Formula; Space group; Functional; Remark; Result; lab value
PdNi₃Si₂; No. 99; DFT (PBEsol); without LO-TO splitting; highest zone-center phonon frequency 471 cm⁻¹; -
Rb₂KIrCl₆; No. 87; DFT-LDA; -; volume 25.9 Å³ per atom; -
3R-gallium monoselenide; -; ωB97X; doubtful: it includes the strain energy of another functional's geometry; energy relative to the P63/mmc structure -46.58 meV/atom; -
VNiSi; C2/m; DFT-LDA; doubtful: it includes the strain energy of another functional's geometry; formation energy -0.49 eV per atom; -
Ba₂ZnAsSb; No. 11; rev-vdW-DF2; doubtful: the gap is so narrow that the bands may be inverted; mean electron effective mass 0.23 electron masses; -
BaYAgSSe₂; No. 63; r2SCAN meta-GGA; -; hole mass (harmonic mean over directions) 0.477 m_e; -
TaNbC; No. 157; SevenNet-0 (machine-learned potential); -; "shear modulus (Hill average) 60.44 GPa; Young's modulus (Hill average) 169.0 GPa; elastic constant C11 352.0 GPa; elastic constant C12 236.4 GPa; elastic constant C13 236.2 GPa; elastic constant C33 353.4 GPa"; -
Ti₂AgCu; No. 99; rVV10; doubtful: it includes the strain energy of another functional's geometry; formation energy -0.07 eV per atom; -
TiAsTe; C2/m; HSE06 hybrid DFT; -; volume 19.7 Å³ per atom; TiAsTe (Immm): volume 20.00 Å³/atom (153 K, diffraction)
Bi₂GeO₅; No. 36; r2SCAN+rVV10; -; theoretical band gap 2.95 eV; Bi2GeO5 (orthorhombic, Cmc21): optical gap 3.35 eV (powder, nanostructure, from absorption edge near 370 nm, nanosheet microflowers, UV-vis diffuse reflectance)
CaLaIrZn; No. 38; PET-MAD-S 1.6 (machine-learned potential); -; "shear modulus (Hill average) 25.69 GPa; Young's modulus (Hill average) 67.14 GPa; Poisson's ratio (Hill average) 0.307; longitudinal speed of sound in a polycrystal 3.517 km/s; transverse speed of sound in a polycrystal 1.857 km/s; elastic Debye temperature 213.3 K"; -
In₃Al₂P₂As₃; No. 160; r2SCAN meta-GGA; -; lowest optical phonon at the zone centre (negative if imaginary) 37.25 cm⁻¹; -